Computed values

* Hg$_{2}$Cd$_{2}$ZnSe$_{5}$ (space group C2): DFT-r2SCAN V/N 27.7 A^3/atom
* ScOs$_{2}$ (space group Fd-3m): r2SCAN+rVV10 V/N 16.4 A^3/atom
* 9R-barium manganite: DFT-HSE06 V/N 12.9 A^3/atom; vs measured: volume 12.93 Å³/atom (diffraction)
* BaSrMgWO$_{6}$ (space group P4/nmm): DFT-HSE06 V/N 12.8 A^3/atom
* Tm$_{5}$Si$_{3}$C (space group P6$_{3}$/mcm): DFT-r2SCAN V/N 20.8 A^3/atom
* CuCd$_{2}$GaSe$_{4}$ (space group I-42m): r2SCAN+rVV10 V/N 24.8 A^3/atom
* BaSr$_{7}$Zr$_{8}$(BO$_{3}$)$_{16}$ (space group R-3): r2SCAN0 V/N 12.2 A^3/atom
* tetragonal sodium tantalate (space group P4/mbm): DFT-r2SCAN V/N 11.9 A^3/atom; vs measured: NaTaO3 (Pnma): volume 11.74 Å³/atom (diffraction)
* BaCu$_{2}$Sb$_{2}$ (space group P4/nmm): DFT-r2SCAN V/N 23.6 A^3/atom
* NbSb7F40 (space group P-1): rev-vdW-DF2 V/N 14.8 A^3/atom
* TiNbN$_{2}$ (space group P6$_{3}$/mmc): DFT-r2SCAN V/N 10.1 A^3/atom
* half-Heusler ZrPtSn: DFT-r2SCAN V/N 21.6 A^3/atom
* Ga$_{8}$Sb$_{7}$N (space group F-43m): DFT-r2SCAN V/N 26.2 A^3/atom
* CaNb2O6 (space group Pbcn): DFT-r2SCAN V/N 12.6 A^3/atom; vs measured: volume 12.41 Å³/atom (diffraction)
* calcium scandate (space group Cmcm): DFT-r2SCAN V/N 11.8 A^3/atom; vs measured: CaSc2O4 (Pnma): volume 11.80 Å³/atom (diffraction)
* Bi$_{8}$In$_{3}$GaNb$_{4}$O$_{28}$ (space group P2/m): DFT-HSE06 V/N 13.6 A^3/atom
* HfSb2 (space group Pnnm): DFT-r2SCAN V/N 24.3 A^3/atom; vs measured: volume 24.00 Å³/atom (diffraction)
* tetragonal strontium stannate: r2SCAN+rVV10 V/N 13.1 A^3/atom; vs measured: SrSnO3 (Pnma): volume 13.07 Å³/atom (diffraction)
* PrY$_{7}$Pd$_{40}$Sn$_{8}$ (space group I4/mmm): DFT-r2SCAN V/N 18.1 A^3/atom
* copper(I) tetracyanoborate (space group P-43m): r2SCAN+rVV10 V/N 15.5 A^3/atom
* Sr$_{2}$Ir$_{3}$O$_{8}$ (space group C2/m): DFT-r2SCAN V/N 14.0 A^3/atom
* Sc$_{3}$IrAl$_{3}$Si$_{2}$ (space group P-62m): DFT-r2SCAN V/N 17.0 A^3/atom
* ThRu$_{2}$SiC (space group Cmcm), NM calculation: DFT-r2SCAN V/N 15.8 A^3/atom
* LaCuSn$_{2}$ (space group P4/nmm): DFT-r2SCAN V/N 25.4 A^3/atom
* FeSi-type RhSn: DFT-r2SCAN V/N 17.1 A^3/atom; vs measured: volume 16.92 Å³/atom (diffraction)
* La$_{2}$SbH$_{3}$ (space group P-3m1): DFT-r2SCAN V/N 18.6 A^3/atom
* La$_{2}$Al$_{2}$Sn (space group P4/mbm): DFT-r2SCAN V/N 27.2 A^3/atom
* YIr$_{4}$B$_{4}$ (space group P4$_{2}$/n): DFT-r2SCAN V/N 12.7 A^3/atom
* PdZr$_{15}$O$_{32}$ (space group P1): DFT-r2SCAN V/N 11.4 A^3/atom
* MgZn$_{3}$O$_{4}$ (space group Pm-3m): DFT-r2SCAN V/N 9.6 A^3/atom
* Ca$_{8}$Pt$_{7}$GeF$_{48}$ (space group R-3): r2SCAN0 V/N 14.8 A^3/atom
* Th$_{4}$As$_{3}$Se (space group Pmmm): r2SCAN+rVV10 V/N 26.7 A^3/atom